r2SCAN+rVV10 run on CsAuGa2S4 (P2/m), (111) surface finished: surface energy = 0.29 J/m²
r2SCAN+rVV10 run on NiB36N36 (C2/m, no. 12) finished: bulk modulus = 141 GPa
r2SCAN+rVV10 run on CuInSe2 (P2/m, no. 10) finished: shear modulus = 16 GPa, Young's modulus = 41 GPa [experiment: CuInSe2 (I-42d): shear modulus = 21.81 GPa (polycrystal, 295 K, from pulse-echo speeds of sound); CuInSe2 (chalcopyrite, I-42d): Young's modulus = 68.8 GPa (ultrasound)]
DFT-r2SCAN run on Mg3TiNi2 (Fd-3m) finished: net magnetic moment = 0.00 μB per atom
DFT-r2SCAN run on La2Ni2Se (R-3m, no. 166) (remark: the magnetic order is undecided) finished: net magnetic moment = 0.07 μB per atom
r2SCAN+U run on Cs3KW2O8 (P-3m1) finished: net magnetic moment = 0.00 μB per atom
r2SCAN+rVV10 run on ordered Sn0.0625Ge0.25Si0.6875 (F-43m, no. 216) finished: net magnetic moment = 0.00 μB per atom
r2SCAN+rVV10 run on NaCu9 (P4/nmm, no. 129) finished: bulk modulus = 53 GPa
DFT-r2SCAN run on ScHf3N4 (Cmmm, no. 65) finished: bulk modulus = 264 GPa
r2SCAN+U run on Li4Fe3CrO8 (P-4m2, no. 115) finished: density = 4.40 g/cm³, energy above competing phases = 10 meV/atom
DFT-r2SCAN run on Pt4Ge (I4/m, no. 87) finished: net magnetic moment = 0.00 μB per atom
r2SCAN+U ΔSCF, scaled to measurement run on ordered Li3Ba0.5Ca1.5PN4 (P21/c, no. 14) finished: estimated energy of Ce³⁺'s lowest 4f-5d absorption = 1.48 eV
r2SCAN, with faces that a learned potential relaxed and DFT didn't run on Rb2BaSc9Hf6N18 (P-31m, no. 162) finished: formation energy of a 5 nm particle, from slabs that a learned potential relaxed and DFT didn't = -1.776 eV per atom
DFT-r2SCAN run on ordered In0.5Al0.5As (P-4m2, no. 115) finished: formation energy = -0.49 eV per atom
DFT-HSE06 run on LiGdHg30Se8S24 (Cm) finished: computed band gap = 0.66 eV
QSGW with the vertex run on zinc-blende GaSb finished: band gap by QSGW with the vertex = 0.89 eV, least direct gap by QSGW with the vertex = 0.89 eV [experiment: band gap = 0.72 eV (sphalerite), band gap = 0.81 eV (zincblende, 4 K)]
DFT-HSE06 run on NaB3As (P-3m1, no. 164) finished: computed least direct gap = 3.94 eV
DFT-r2SCAN run on Mg25Al2O28 (R-3m, no. 166), (10-17)-oriented surface (remark: may be polar) finished: surface energy = 1.16 J/m²
r2SCANh run on Mg11BeSi12As24 (P1, no. 1) finished: formation energy = -0.41 eV per atom
r2SCAN+rVV10 run on Ag2WTe4 (I-42m) finished: density = 6.89 g/cm³, energy above competing phases = 107 meV/atom, cohesive energy = 3.49 eV/atom
a fit to the RPA's screening (on r2SCAN's bands) run on Sc2GeSe4 (R-3m, no. 166) finished: inverse range of the screening = 1.24 Å⁻¹
DFT-r2SCAN run on Li4Ca3AlPN6 (P2/m) finished: computed band gap = 2.49 eV
DFT-r2SCAN run on Be8BCl3F16 (Pmm2, no. 25), (100)-oriented surface finished: surface energy = 0.01 J/m²
DFT-HSE06 run on Bi12RhTa2ReO28 (P1) finished: volume = 15.0 Å³ per atom
DFT-PBEsol run on LiCaCuAl (F-43m), (110) surface finished: surface energy = 0.64 J/m²
DFT-r2SCAN run on YPtAs (P63/mmc, no. 194), (10-14)-oriented surface finished: work function = 3.87 eV
DFT-r2SCAN run on NaTlO2 (R-3m, no. 166), (10-14)-oriented surface finished: surface energy = 0.58 J/m²
r2SCAN+U run on TiWO4 (Cmmm, no. 65) finished: density = 7.41 g/cm³, energy above competing phases = 20 meV/atom
DFT-r2SCAN run on Li2TaAl (P4mm, no. 99) finished: volume = 16.6 Å³ per atom
r2SCAN+rVV10 run on GdAs23Te12Se24 (Cm, no. 8) (remark: the magnetic order is undecided) finished: net magnetic moment = 0.12 μB per atom
r2SCAN+rVV10 run on CsY16Ni14Bi14Te4 (Pm) finished: density = 7.77 g/cm³, energy above competing phases = 15 meV/atom, cohesive energy = 4.65 eV/atom, states at Fermi level = 0.07 per eV per atom
DFT-HSE06 run on CsRbSiTe3 (P21/c, no. 14) finished: computed least direct gap = 1.76 eV